Calculated properties

Within DFT (PBE), intermetallic CoAu2Ag [Pmm2, No. 25] (+0.5% isotropic strain within the (001) plane) is found to have a volume of 16.5 Å³/atom. LiTiV2O6 [Cm] was studied in SevenNet-l3i5 (machine-learned potential), where its volume equals 11.1 Å³/atom. Ca2TiZrO6 [P4/mmm] was studied in SevenNet-0 (machine-learned potential), where its volume equals 13.1 Å³/atom. Within DFT (PBE), B1 CTa is found to have a volume of 11.1 Å³/atom. When CTa (Fm-3m) is measured, the volume is 11.04 Å³/atom (diffraction). Within MACE-MPA-0 (machine-learned potential), L12 Al3Lu is found to have a volume of 18.5 Å³/atom. the hafnium ruthenium nickel silicide HfRu2NiSi4 [Pm, No. 6] (uniaxial strain ∥ [001]: +0.5%) was studied in DFT (PBEsol), where its volume equals 14.1 Å³/atom. Within DFT (PBEsol), Ga4N3P [P-43m, No. 215] is found to have a volume of 13.3 Å³/atom. Within MACE-MPA-0 (machine-learned potential), epsilon-FeSi [P213, No. 198] is found to have a volume of 10.7 Å³/atom. wurtzite AsGa was studied in PET-MAD-S 1.6 (machine-learned potential), where its volume equals 22.8 Å³/atom. Experiment gives AsGa (F-43m) a volume of 22.59 Å³/atom (diffraction). the indium aluminum phosphide InAlP2 [P3m1, No. 156] was studied in PET-MAD-S 1.6 (machine-learned potential), where its volume equals 23.0 Å³/atom. Within PET-MAD-S 1.6 (machine-learned potential), C3MoSi2 [P3m1, No. 156] is found to have a volume of 11.1 Å³/atom. the palladium nickel boride Pd2NiB3 [Cmcm, No. 63] was studied in DFT (PBEsol), where its volume equals 9.4 Å³/atom.